Calculated properties

- sulvanite-type Cu3NbS4 in P-43m: HSE volume 21.6 Å³ per atom [observed: volume = 20.80 Å³/atom (294 K, diffraction)]
- TiP-type ZrAs: r2SCAN+rVV10 shear modulus 72 GPa, Young's modulus 183 GPa
- Mg4CdSe5 in P3m1: DD-RSH-CAM with spin-orbit coupling theoretical band gap 3.36 eV
- tetragonal Ti2ReIn in P4/mmm: r²SCAN volume 16.9 Å³ per atom
- CIPS (CuInP2S6): r2SCAN, averaged at 300 K, over all directions mean hole mass 1.09 mₑ
- gamma-TeO2, interstitial H atom (H_i): derived from HSE06, and from the study of a defect (r2SCAN, against HSE06's band edges) formation energy of H⁺ at hydrogen's donor level 1.53 eV
- monoclinic Lu7GaTa8O32 in C2: r2SCANh theoretical band gap 5.56 eV
- trigonal CsCu3O2 in P-3m1, (0001) face: r²SCAN ionization potential 2.10 eV